When a (110)-oriented film of PdNi3 (~8 Å thick ({111} of the parent cubic lattice), outermost Pd replaced by In) is calculated with r2SCAN, the net magnetic moment μ is 0.5 μB per atom.
When WMoS2Se2 (Pm) is calculated with LDA (remark: doubtful: it includes the strain energy of another functional's geometry), the enthalpy of formation is -0.9 eV per atom.
We ran PBE0@PBE on a neutral vacant C site (site 3 of 3) in moissanite-6H (silicon carbide) (simulation box of 48 atoms) and found that its computed largest Eg near the Fermi energy is 1.084 eV. As measured, undoped SiC (6H, P63mc) has a band gap of 3.03 eV.
We ran PBE on C substituting for N (site 4 of 5) in Sc2In2GaN5 (Cm) (1 in 15) (remark: doubtful: it includes the strain energy of another functional's geometry) and found that its substitution energy is 3.0 eV.
We ran LDA on a freestanding sheet of rhombohedral GeBiSbTe4 (R3m) (layer number N = 1) (remark: doubtful) and found that its ionization potential is 5.4 eV.
We ran PBEsol on monoclinic LiCuIn2F8 (C2/m) and found that its cell volume per atom is 13 Å³/atom.
We ran AM05 on W substituting for Sc in B2 ScAl (site fraction 1/16) and found that its N(E) within ~0.4 eV of EF is 0.667 states/eV per atom.
We ran PET-MAD-S 1.6+D3(BJ) (machine-learned potential) on a sheet of Bi2Sb2Se3Te3 (C2/m) (2 layers) and found that its cleaving energy is 0.4 J/m².
When Cd substituting for Al (site 1 of 3) in orthorhombic CoNi3Al4 (Fmmm) (x_Cd = 12.5%) is calculated with PBE, the a-axis lattice constant is 5.829 Å, the lattice parameter b is 8.280 Å, the unit cell dimension c is 16.52 Å, the mean distance between the dopant and its 8 nearest neighbours is 2.585 Å and the volume change per atom is 3.804 %.
We ran PBE on the (110) surface of cubic TaTi (Pm-3m) (6.9-Å-thick slab) and found that its N(E) within ~0.2 eV of EF is 1.674 states/eV per atom.
When a sheet of 2H-WS2 (P63/mmc) (1 layer) is calculated with LDA, the ionization potential is 6.0 eV. Measurements on WS2 (R3m) find an ionisation energy of 5.74 eV (film, 1 layer).
When trigonal Ge3Si (P3m1) is calculated with GFN1-xTB (tight binding), the computed energy separation between the highest filled and lowest empty states is 0.069 eV.
When a neutral vacant Pt site in isoferroplatinum (Pt3Fe) (Fe-rich case, periodic cell with 32 atoms) is calculated with revPBE (remark: doubtful: it includes the strain energy of another functional's geometry), the defect formation enthalpy ΔHf is 0.8 eV.
When half-Heusler TiNiGe (F-43m) is calculated with r2SCAN+rVV10, the computed E_gap is 0.7 eV.
We ran PBEsol on a neutral Mn vacancy in Y2Mn2O7 (Fd-3m) (44-atom cell, from the pure elements) and found that its defect formation enthalpy ΔHf is 9.8 eV.
We ran PET-MAD-S 1.6 (machine-learned potential) on Zn substituting for Al in cubic Li2AgAl (F-43m) (site fraction 1/8) and found that its substitution energy is 0.0 eV.
We ran PBEsol on As substituting for N (site 2 of 4) in orthorhombic Hf3Nb5N8 (Pmm2) (site fraction 1/16) and found that its a-axis lattice constant is 3.057 Å, its lattice parameter b is 11.10 Å, its unit cell dimension c is 5.302 Å, its mean distance between the dopant and its 6 nearest neighbours is 2.406 Å and its volume change per atom is 4.214 %.
When a sheet of MoSeTe (P-3m1) (1 layer) is calculated with PBE+D3(BJ) (remark: doubtful), the conduction band minimum below the vacuum level is 3.4 eV.
We ran rev-vdW-DF2 on trigonal WMoSe2Te2 (P3m1) and found that its a-axis lattice constant is 3.418 Å and its unit cell dimension c is 27.13 Å.
We ran GLLB-SC on trigonal copper(I) iodide (P3m1) and found that its computed minimum direct band gap is 3.027 eV. Experimentally, CuI (γ, zincblende, F-43m) has a band gap of 3.12 eV (0 K, direct).
We ran SevenNet-l3i5 (machine-learned potential) on As substituting for Si (site 2 of 5) in trigonal CSi5 (P3m1) (site fraction 1/20) and found that its substitution energy is 0.0 eV.
We ran PBE+D4 on the (0001) surface of α-gallium oxide (6.7-Å-thick slab) and found that its ionization potential is 7.2 eV.
We ran SevenNet-l3i5 (machine-learned potential) on monoclinic NdYTa2O8 (P2) and found that its Hill-averaged shear modulus GH is 63.08 GPa, its E_VRH is 163.2 GPa, its ω_max(Γ) of the simulation cell is 781.3 cm⁻¹ and its mixing energy relative to NdTaO4 and YTaO4 in the P2/c structure is 4.386 meV per atom.
We ran PBEsol on orthorhombic InAlO3 (Imma) and found that its average electron effective mass is 0.27 mₑ.
We ran MACE-MPA-0 (machine-learned potential) on Sr3MgNb2O9 (P-3m1) and found that its enthalpy of formation is -3.0 eV per atom.
When orthorhombic RuIr3O8 (Cmmm) is calculated with PBE, the N(E) within ~0.4 eV of EF is 0.490 states/eV per atom.
When the (001) surface of PbSO3 (Pnma) (10.2 Å film) is calculated with SevenNet-l3i5 (machine-learned potential), the surface energy γ is 0.2 J/m².
When the (100) surface of NaAlGe (P4/nmm) (4.2 Å film) is calculated with PBE (remark: doubtful: the gap is so narrow that the bands may be crossed or inverted), the computed minimum direct band gap is 0.086 eV.
We ran PBEsol on a neutral O interstitial in rhombohedral Ti2CN (R-3m) (simulation box of 28 atoms) and found that its N(E) within ~0.4 eV of EF is 0.298 states/eV per atom.
We ran PBE on tetragonal Ta2SiC (P4/mmm) and found that its N(E) within ~0.4 eV of EF is 0.461 states/eV per atom, its Hill-averaged shear modulus GH is 115.7 GPa, its E_VRH is 293.7 GPa, its mixing energy relative to TaC and TaSi in the Fm-3m structure is 444.4 meV per atom, its isotropic Poisson ratio (VRH) is 0.269 and its longitudinal acoustic velocity (polycrystalline average) is 5.572 km s⁻¹.
When monoclinic Ge4CoSi11 (Cm) (short dopant–dopant distance) is calculated with SevenNet-l3i5 (machine-learned potential), the defect–defect interaction energy (negative if attractive) is 0.794 eV.
When TiCrV2O8 (C2/m) is calculated with r2SCAN (remark: doubtful: it includes the strain energy of another functional's geometry), the mixing energy relative to CrVO4 and TiVO4 in the Cmcm structure is 8.165 meV per atom.